First-principles data

rVV10 predicts that Ba2CaBr6 [No. 166] has a computed direct band gap of 3.704 eV.

r²SCAN predicts that CaCsP [No. 129] (under an applied pressure of 4 GPa) has a computed direct band gap of 1.917 eV.

HISS+SOC gives In2GaAlAs4 [Amm2] a computed direct band gap of 1.173 eV.

HSE predicts that NaScBa2O4 [No. 123] has a computed direct band gap of 1.993 eV.

HSE gives WZnN2 [No. 194] (-0.75% isotropic strain within the (10-10) plane) a computed direct band gap of 2.387 eV.

HISS predicts that ordered In0.5Ga0.5S0.75Se0.25 [No. 156] (under an applied pressure of 3 GPa) has a computed direct band gap of 2.318 eV.

Experiment gives unstrained PbS (rocksalt, Fm-3m) a smallest direct gap of 0.41 eV (300 K, direct). MGGAC predicts that galena (PbS) (uniaxial [110] strain of +1%) has a computed direct band gap of 0.751 eV.

Experiment gives Mg2SiO4 (forsterite, Pnma) an optical gap of 7.5 eV (single crystal, onset of absorption, possibly excitonic, band gap may be higher, optical transmission). HSE12 predicts that Mg2SiO4 [No. 164] has a computed direct band gap of 7.200 eV.

HSE12s gives TiSrP2O8 [No. 12] a computed direct band gap of 4.870 eV.

LAK predicts that AlInMg3S6 [No. 160] has a computed direct band gap of 1.143 eV.

B3LYP gives GaBr2I [C2/m] (at 1 GPa) a computed direct band gap of 4.080 eV.

In the lab, HfSrO3 (Pnma) shows a band gap of 6.1 eV (film, spectroscopic ellipsometry). HSE gives HfSrO3 [No. 63] (-1% isotropic strain within the (001) plane) a computed direct band gap of 5.543 eV.

r2SCANh gives SnGe2N4 [No. 74] (+0.5% isotropic strain within the (010) plane) a computed direct band gap of 1.876 eV.

HSE gives CoAsS4 [No. 12] a computed direct band gap of 1.145 eV and a harmonic average of the effective mass of holes over crystal directions of 0.702 m₀.

r²SCAN predicts that ordered Mg0.5Cd0.5SiAs2 [No. 82] (+2.4% uniaxial deformation along [110], cell otherwise fixed) has a computed direct band gap of 1.428 eV.

r²SCAN gives ordered Cd0.6Hg0.4S [No. 160] (-3% uniaxial deformation along [0001], cell otherwise fixed) a computed direct band gap of 0.601 eV.